cubic cesium cadmium bromide, at the lattice parameters of CsGeBr3 by GGA-PBEsol → calculated electronic band gap 0.66 eV [experiment: unstrained CsCdBr3 (P63/mmc): optical gap = 4.1 eV (experimental value quoted from earlier work)]
Cd2MgSeTe2 (P3m1, No. 156) by PBE0@PBE → calculated electronic band gap 1.86 eV
Sc3In2AlN6 (P3m1, No. 156), (0001) plane strained biaxially by +0.75% by GGA-PBEsol → calculated electronic band gap 0.65 eV
BaPbHf2O6 (P4/mmm, No. 123), under 10 GPa pressure by WC → calculated electronic band gap 3.57 eV
HfZr2Cr (Pmmm, No. 47), (010) plane strained biaxially by -3% by GGA-PBEsol → calculated electronic band gap 0.00 eV
wurtzite InSb (P63mc) by PBE+D3(BJ) → calculated electronic band gap 0.00 eV [experiment: InSb (zincblende, F-43m): band gap = 0.17 eV (300 K)]
ordered CdSe0.25Te0.75 (Pmm2, No. 25) by LDA → calculated electronic band gap 0.45 eV
YTiO3 (R3c) by LDA → calculated electronic band gap 0.00 eV [experiment: YTiO3 (Pnma): band gap = 0.6 eV (single crystal, 4 K, absorption onset)]
MnFePtPd (Cmmm, No. 65) by GGA-PBEsol → calculated electronic band gap 0.00 eV
Sn2Sb2Te5 (P-1, No. 2) by MS2 → calculated electronic band gap 0.00 eV
MnPd2 (Pnma, No. 62), +0.5% strain applied along the [001] axis by GGA-PBE → calculated electronic band gap 0.00 eV
AlBN2 (P3m1, No. 156), (0001) plane strained biaxially by -2.4% by HSE → calculated electronic band gap 5.16 eV
MgSnS2 (P4mm) by r²SCAN → calculated electronic band gap 0.97 eV
ordered MoS0.5Se0.5Te (P3m1, No. 156) by HSE06@PBE → calculated electronic band gap 0.76 eV
antiperovskite Na3OCl, biaxially strained by +2% in the (111) plane, cell otherwise fixed by GGA-PBEsol → calculated electronic band gap 1.94 eV
calcium chloride (Fm-3m, No. 225) by GW (G0W0 from PBE) → calculated electronic band gap 7.68 eV [experiment: CaCl2 (Pnnm): band gap = 10.5 eV (single crystal, XPS and quantum yield)]
ordered Al0.75Ga0.25N (P3m1, No. 156), under 4.5 GPa pressure by HSE06@PBE → calculated electronic band gap 4.65 eV [experiment: Al0.75Ga0.25N (alloy, wurtzite, P63mc): band gap = 5.25 eV (film, 300 K, deep-UV photoluminescence)]
CdIn2Se2Te2 (C2, No. 5) by HSE → calculated electronic band gap 1.27 eV
LaF3 (Pnma), +1% uniaxial strain along [100], other dimensions held by HSE06+D3(BJ)-ATM → calculated electronic band gap 9.57 eV [experiment: unstrained LaF3 (P-3c1): band gap = 9.7 eV]
SnPN3 (Amm2, No. 38) by GW (G0W0 from PBE) → calculated electronic band gap 2.47 eV
ordered Ti2In0.5Al0.5C (P-6m2, No. 187) by GGA-PBEsol → calculated electronic band gap 0.00 eV
In4SbBi3 (Amm2, No. 38), -0.8% strain applied along the [010] axis by GGA-PBE → calculated electronic band gap 0.00 eV
Zr2WHfSe8, 2D sheet by GGA-PBEsol → calculated electronic band gap 0.00 eV
HfPtSSe3 (Pm, No. 6) by HSE06@PBE → calculated electronic band gap 0.65 eV
AlB3N4 (Pmm2, No. 25) by PBE0@PBE → calculated electronic band gap 5.31 eV
β-silicon nitride, (0001) plane strained biaxially by +2% by PBE+D3 → calculated electronic band gap 4.23 eV [experiment: unstrained Si3N4 (amorphous): band gap = 5.0 eV (stoichiometric)]
SnSi5 (P3m1, No. 156) by GGA-PBE (remark: doubtful: so small a gap may close between the k-points) → calculated electronic band gap 0.06 eV
rhombohedral bismuth ferrite, +3% strain applied along the [0001] axis by HSE03 (remark: not the ground state) → calculated electronic band gap 2.54 eV
K2TaNbO6 (P4mm), +1.6% biaxial strain in the (001) plane, other dimensions held by HSE06@PBE → calculated electronic band gap 3.38 eV [experiment: unstrained KTa0.5Nb0.5O3 (alloy): band gap = 3.6 eV]
RuNi2Al6 (P-3m1, No. 164) by GGA-PBE → calculated electronic band gap 0.00 eV
Bi2SeTe2 (R-3m, No. 166) by vdW-DF-cx → calculated electronic band gap 0.16 eV [experiment: band gap = 0.3 eV (kawazulite, rhombohedral tetradymite-type, single crystal, 295 K, infrared reflectance with Kramers-Kronig analysis)]
rock-salt yttrium nitride, -0.8% strain applied along the [110] axis by B3LYP → calculated electronic band gap 1.60 eV [experiment: unstrained YN (Fm-3m): band gap = 1.5 eV]